Computed values

| Crystal | Symmetry | System | Functional | Remark | Work function [eV] | observed |
|---|---|---|---|---|---|---|
| VCoSi | F-43m | (1 1 0) surface plane, 5.7 Å film | DFT (r2SCAN) | - | 4.50 | - |
| copper(II) bromide | - | neutral missing Cu atom in a sheet, 36-atom cell | DFT (r2SCAN) | doubtful: the cells may be in different spin or electronic states, so their differences needn't come from the stated change | 6.36 | - |
| face-centered cubic cobalt | - | (1 1 1) surface plane, 12.2 Å film | DFT (r2SCAN) | - | 5.08 | Co (fcc, Fm-3m): work function 5 eV |
| YSc4N5 | I4/mmm | (110) surface, 9.1 Å film | DFT (PBEsol) | - | 3.31 | - |
| TaNb2C3 | Immm | (010) surface, 9.0 Å film | DFT (r2SCAN) | - | 3.46 | - |
| Fe2Ni | P-3m1 | (0001) surface plane, 12.1 Å film | DFT-LDA | - | 3.86 | - |
| iron tetraboride | Pnnm | (0 1 0) surface plane, 7.9 Å film | DFT (PBE) | doubtful | 5.76 | - |
| CuAsN2 | I-42d | (110) surface, 8.0 Å film | DFT (PBE) | - | 5.06 | - |
| TiVSi4 | P2/c | (0 0 1) surface plane, 8.1 Å film | revPBE | - | 3.86 | - |
| rhodium metal | - | (0 0 1) surface plane, 17.2 Å film | DFT (PBE) | - | 5.08 | Rh (Fm-3m): work function 4.98 eV (thermionic) |
| WC-type niobium nitride | - | (11-20) surface plane, 4.4 Å film | PW91 | - | 3.85 | NbN (phase not stated): work function 3.92 eV |
| VSSe | P6_3mc | isolated sheet, 1 layer | PBE+D3(BJ) | doubtful | 5.41 | - |
| palladium monosilicide | P4/nmm | (0 0 1) surface plane, 20.1 Å film | DFT (PBEsol) | - | 4.15 | - |
| FeB-type TiSi | Pnma | (010) surface, 5.5 Å film | DFT (PBEsol) | - | 4.16 | - |
| Sc4InN5 | C2/m | (1 0 0) surface plane, 4.6 Å film | DFT (PBE) | - | 3.63 | - |
| HfNi | - | (010)-oriented film, about 15 Å thick, with Ti for the outermost Hf | DFT (PBEsol) | - | 4.12 | - |
| GeIn2Te4 | - | isolated sheet | DFT (r2SCAN) | - | 5.33 | - |
| GeSb2SeTe3 | - | Cl at the Te position (next to 3 Ge and 3 Sb) in a sheet, 1 in 12 | DFT (PBEsol) | doubtful | 4.17 | - |
| PtSeTe | Cm | (0 1 0) surface plane, 5.9 Å film | DFT (PBEsol) | - | 5.17 | - |
| gamma′-Cu3Al | - | (1 0 0) surface plane, 4.2 Å film | revPBE | - | 4.49 | - |
| Sn3Ge | C2/c | (0 0 1) surface plane, 4.0 Å film | WC | doubtful | 4.06 | - |
| tungsten ditelluride | Pmn2_1 | isolated sheet, 1 layer | PBE+D3(BJ) | - | 4.35 | WTe2 (Pmn21): work function 4.9 eV ((001) face, laser ARPES) |
| WMo | Cmmm | (0 1 0) surface plane, 4.5 Å film | DFT (PBE) | - | 4.48 | - |
| CaGaN | P4/nmm | (1 0 0) surface plane, 5.3 Å film | DFT (PBEsol) | doubtful | 3.79 | - |
| HfNbCN | R3m | (11-20) surface, 9.5 Å film | DFT (r2SCAN) | - | 3.24 | - |
| KCu3S2 | C2/m | (1 0 0) surface plane, 6.6 Å film | PBE+D3 | - | 3.29 | - |
| SnGe | Fmmm | (1 0 0) surface plane, 5.5 Å film | DFT (PBE) | - | 4.02 | - |
| CsNdTe2 | R-3m | (11-20) surface plane, 4.6 Å film | DFT (PBEsol) | not the ground state | 4.39 | - |
| NiCu2 | - | (010) film, about 7 Å thick, with Al for the outermost Cu | DFT (PBEsol) | - | 4.69 | - |
| MnP-type nickel monosilicide | Pnma | (1 0 0) surface plane, 10.2 Å film | DFT (r2SCAN) | - | 4.90 | NiSi (Pnma): work function 4.82 eV |
| HfTaC2 | P4/mmm | (1 1 0) surface plane, 6.8 Å film | DFT-LDA | - | 3.48 | - |
| β-LiPb | Pm-3m | (1 1 0) surface plane, 12.4 Å film | DFT (PBEsol) | - | 3.79 | - |